{"formula": "MoPd2", "sg": "Immm, #71", "xc": "DFT (LDA)", "electronic DOS in a window of about ±0.2 eV centered on the Fermi energy [states/eV per atom]": 0.704, "Fermi-surface average of vF [10⁵ m/s]": 4.544}
{"formula": "CdMg3Se4", "sg": "Pmm2", "xc": "AM05", "calculated band gap [eV]": 2.0}
{"formula": "Mg2CuGaTe4", "sg": "I-42m, #121", "xc": "PET-OMAD-S (machine-learned potential)", "cell volume per atom [Å³ per atom]": 30}
{"formula": "Zr3HfCN3", "sg": "I4mm, #107", "xc": "DFT (r2SCAN)", "bulk resistivity at room temperature [uOhm cm]": 15}
{"formula": "Ag2NaTa3O9", "sg": "P-3m1, #164", "xc": "optB86b-vdW", "hole effective mass (harmonic mean over directions) [mₑ]": 1.767}
{"formula": "AlHfPd2", "sg": "P4/mmm, #123", "xc": "HSEsol", "calculated band gap [eV]": 0.0, "lab value": "AlHfPd2 (L2_1, Fm-3m): band gap = 0 eV (a metal, no gap)"}
{"formula": "chalcopyrite AgAlS2", "sg": "I-42d, #122", "case": "ε = +2% along [001], all other strain components zero", "xc": "MN15-L", "calculated band gap [eV]": 2.7, "lab value": "unstrained AgAlS2 (I-42d): band gap = 3.13 eV (single crystal, room-temperature gap)"}
{"formula": "Cu3ZnO4", "sg": "P-43m", "xc": "DFT (PBEsol)", "maximum zone-centre vibrational frequency of the computational cell [cm⁻¹]": 474.6, "Poisson's ratio (Voigt–Reuss–Hill average)": 0.429}
{"formula": "Hf6PtAl2", "sg": "P-62m, #189", "case": "at p = 2 GPa", "xc": "DFT (r2SCAN)", "lowest zone-centre optic mode frequency (negative when imaginary) [cm⁻¹]": 86.77}
{"formula": "Ga4PAs2Bi", "sg": "Amm2, #38", "xc": "PET-OMAD-S (machine-learned potential)", "G_Hill [GPa]": 29.07, "Young's modulus (Voigt–Reuss–Hill average) [GPa]": 74.64, "Poisson's ratio (Voigt–Reuss–Hill average)": 0.284, "vL (polycrystal) [km/s]": 4.087, "shear sound speed (polycrystalline) [km/s]": 2.245, "elastic-constant Debye temperature TD [K]": 258.1}
{"formula": "ordered CdS0.25Se0.75", "sg": "I-42m, #121", "xc": "DFT (LDA)", "calculated band gap [eV]": 0.4}
{"formula": "CaMgLaWO6", "sg": "Cm, #8", "xc": "hybrid DFT (HSE06)", "calculated band gap [eV]": 0.0}